Ti3Si5C8 (P-4) / rSCAN / volume per atom 11 Å^3/atom
MgZnO2 (P-4m2), +2% biaxial strain in the (001) plane / SevenNet-l3i5 (machine-learned potential) / volume per atom 12 Å^3/atom
RbC8 (Fddd, #70) / r²SCAN / volume per atom 13 Å^3/atom
Al3PAs2 (P3m1), -2.4% biaxial strain in the (0001) plane / r²SCAN / volume per atom 21 Å^3/atom
TaW (P2/m), +1% uniaxial strain along [100] / PBEsol / volume per atom 17 Å^3/atom
ordered Si0.125Ge0.875 (Cm, #8), under biaxial strain of +1% in the (010) plane / PBE / volume per atom 24 Å^3/atom
Ti3Co3Ge2Si (P-6, #174), under biaxial strain of -2% in the (0001) plane / SevenNet-0 (machine-learned potential) / volume per atom 13 Å^3/atom
ordered Hf0.5Zr0.5Cl4 (P2, #3), under biaxial strain of +1.5% in the (001) plane / PET-OMAD-S+D3(BJ) (machine-learned potential) / volume per atom 26 Å^3/atom
RbAgF3 (Pm-3m, #221), initialized in Pm-3m symmetry / r²SCAN / volume per atom 16 Å^3/atom [measured: RbAgF3 (I4/mcm): volume 16.94 Å³/atom (diffraction)]
AsF5 (P6_3/mmc, #194) / rev-vdW-DF2 / volume per atom 15 Å^3/atom [measured: volume 15.42 Å³/atom (diffraction)]
CSi7 (Amm2, #38), under biaxial strain of +2.4% in the (100) plane / r²SCAN / volume per atom 18 Å^3/atom
2H-SnS2 (P-3m1, #164), under biaxial strain of +1.6% in the (0001) plane / BLYP+D3(BJ) (remark: doubtful: it relaxed to a cell whose proportions differ from the given one's by over 8%) / volume per atom 23 Å^3/atom